Simulation summary

Q: What does DFT (PBEsol) give for Hf1 Nb1 O8 Ti2 (Pmmm) ((001) plane strained biaxially by -3.6%)?
A: The atomic volume is 11 Å^3/atom.

Task: estimate the DFT (PBEsol) result for H4 Sc1 Zr1 (R3̄m).
Answer: atomic volume 9 Å^3/atom

Task: estimate the PET-OMat-S (machine-learned potential) result for D022 NbAl₃ (I4/mmm).
Answer: atomic volume 16 Å^3/atom

Task: estimate the MACE-MPA-0 (machine-learned potential) result for inverse perovskite Ca₃SnO.
Answer: atomic volume 23 Å^3/atom
Experiment gives Ca3SnO (Pm-3m) a volume of 22.59 Å³/atom (diffraction).

Q: What does SevenNet-l3i5 (machine-learned potential) give for CoPtNi2Si4 (Pm) (-2% biaxial strain in the (001) plane)?
A: The atomic volume is 13 Å^3/atom.

Q: What does PET-MAD-S 1.6 (machine-learned potential) give for LiPbN (P42/mmc) (at 3 GPa)?
A: The atomic volume is 16 Å^3/atom.

Task: estimate the GFN1-xTB (tight binding) result for Ti2AlO4 (Fd-3m).
Answer: atomic volume 9 Å^3/atom

Task: estimate the DFT (PBEsol) result for Be1 Te3 (P4̄2₁m).
Answer: atomic volume 29 Å^3/atom

Q: What does DFT (r2SCAN) give for Ca1 Si1 Sr1 (Pnma)?
A: The atomic volume is 30 Å^3/atom.
Measurements on it find a volume of 30.63 Å³/atom (diffraction).

Task: estimate the MACE-MPA-0 (machine-learned potential) result for Ni2 Si4 Ta1 Ti1 (P2/m).
Answer: atomic volume 14 Å^3/atom

Q: What does DFT (PBEsol) give for Mo3 Nb1 (R3̄m)?
A: The atomic volume is 16 Å^3/atom.

Q: What does DFT (PBE) give for Fe3 Ni4 (C2/m) ((100) plane strained biaxially by -1%)?
A: The atomic volume is 11 Å^3/atom.